DFT results

aluminum (Al) (space group Fm-3m) / revPBE / DOS near EF (about ±0.2 eV): 0.385 states/eV per atom / average band velocity magnitude at EF: 15.11 10⁵ m/s
Sb4Se3Te3, sheet, +1.5% biaxial strain in its plane / HSE06@PBE (remark: doubtful) / ionization potential: 5.2 eV
RbB3C5 (space group Amm2) / LDA / DOS near EF (about ±0.2 eV): 0.185 states/eV per atom
wurtzite silicon carbide, sheared by +1.5% between the [1-100] and [0001] axes / SCAN / effective mass of electrons: 0.35 m0 [experimental value: unstrained SiC (phase not stated): electron mass = 0.6 m_e]
InScSi2O7 (space group C2/m) / mBJ / effective mass of electrons: 0.68 m0
AlBiO3 (space group Pmm2), at 3 GPa / GGA-PBE / d_max from O to its first coordination shell: 2.203 Å / relative volume change: -4.112 %
NbTi2HfSi4 (space group Pmmm), (001) in-plane biaxial strain of +2.4% / r2SCAN+SOC / DOS near EF (about ±0.2 eV): 0.543 states/eV per atom
Zn2Cd2MgSe5 (space group C2/m) / GGA-PBE / V/N: 22 A^3/atom
SnGeSeTe (space group Pm) / LDA / V/N: 25 A^3/atom
LiPt7 (space group Fm-3m) / r2SCAN+SOC / DOS near EF (about ±0.2 eV): 1.096 states/eV per atom
alpha-quartz-type carbon dioxide, at 9 GPa / r2SCAN+D3(BJ)-ATM / V/N: 7 A^3/atom [experimental value: CO2 (Pa-3) at ambient pressure: volume = 14.82 Å³/atom (150 K, diffraction)]
Ge4S2SeTe (space group Pm), +2% biaxial strain parallel to (001), zero out-of-plane strain / rev-vdW-DF2 (remark: doubtful) / total energy per atom referenced to zero strain: 4.817 meV per atom